## cubic K3Sb
PET-MAD-S 1.6 (machine-learned potential) results
atomic volume: 37.4 Å3/atom
observed: volume 38.29 Å³/atom (diffraction)

## PbZnS2 (R3m)
DFT (r2SCAN) results
atomic volume: 24.1 Å3/atom

## ScCu2AlO4 (C2/m)
MACE-MPA-0+D3(BJ) (machine-learned potential) results
atomic volume: 11.4 Å3/atom

## CrWMo2O12 (P1)
DFT (PBEsol) results
atomic volume: 13.3 Å3/atom